Calculated properties

ZnS (space group P6422) by GW (G₀W₀@PBE) → computed energy gap 2.67 eV; vs experiment: ZnS (phase not stated): band gap = 3.8 eV (n-type)
bismuth oxyselenide (space group I4/mmm) by r²SCAN+rVV10 → E_form -1.16 eV per atom; vs experiment: formation enthalpy = -438 kJ/mol (give or take 0.035, at 298 K, from decomposition pressures)
potassium tungsten oxide (K3W4O12) (space group Im-3m), uniaxially strained by +2% along [001], zero transverse strain by PET-MAD-S 1.6 (machine-learned potential) → E(ε) − E(0) 5.961 meV atom⁻¹, uniaxial normal stress (compression negative) 7.467 GPa
ordered Ga0.5Al0.5As0.5P0.5 (space group Pm), [010] axis strained uniaxially by -3% by GLLB-SC → harmonic mean of the directional hole effective masses 0.259 m_0
yttrium gallium nitride (YGaN2) (space group P4/mmm) by rSCAN (remark: doubtful) → density of electronic states g(E) within roughly 0.2 eV on either side of the Fermi level 0.095 states/eV per atom
indium chromium oxide (In2CrO6) (space group P-31m), uniaxially strained by +3% along [0001], zero transverse strain by GGA-PBEsol (remark: without LO-TO splitting) → ω_max(Γ) 704 1/cm
Hf1 S1 Se1 (space group Cm) by PET-OMat-S (machine-learned potential) → average volume per atom 24.7 Å³/atom
cesium gold chloride (Cs2AuCl4) (space group I4/mmm) by GGA-PBE → E_form -1.46 eV per atom
hexagonal-diamond Ge (space group P63/mmc), +2.4% biaxial strain in the (0001) plane, other dimensions held by GFN1-xTB (tight binding) (remark: without LO-TO splitting) → ω_max(Γ) 215 1/cm; vs experiment: unstrained Ge (4-layer polytype, P63/mmc): highest zone-centre phonon = 299 cm⁻¹ (powder, Raman)
zirconium tungsten carbide (ZrWC) (space group P3m1) by GGA-PBE → lattice constant a 3.144 Å, c-axis lattice parameter 5.081 Å, theoretical density 10.96 g/cm^3, ⟨dNN⟩ 2.198 Å
C2 Mo1 Si1 (space group P63mc) by AM05+SOC → density of electronic states g(E) within roughly 0.2 eV on either side of the Fermi level 0.449 states/eV per atom
ordered Ge0.5Si0.5O2 (space group Cmmm) by WC (remark: doubtful: it includes the strain energy of another functional's geometry) → E_form -2.24 eV per atom
S1 Se1 Ti1 (space group C2/m) by PBE+D3(BJ) → theoretical density 4.537 g/cm^3, ⟨dNN⟩ 2.452 Å, lattice constant a 12.86 Å, lattice constant b 3.411 Å, c-axis lattice parameter 5.919 Å, conventional-cell β 116.4 °
Al4 As1 Ga4 N7 (space group Pm), [100] axis strained uniaxially by +1.6% by GGA-PBE → maximum first-shell N–neighbour separation r_max 2.049 Å, mean transverse normal strain -0.368 %
wurtzite indium antimonide (space group P63mc), under biaxial strain of +1% in the (11-20) plane by PET-OMat-S (machine-learned potential) → lowest Γ-point phonon frequency excluding acoustic modes (imaginary reported as negative) 30.38 1/cm
ordered Zr0.5Hf0.5Pb (space group Pmma) by LDA → density of electronic states g(E) within roughly 0.4 eV on either side of the Fermi level 0.506 states/eV per atom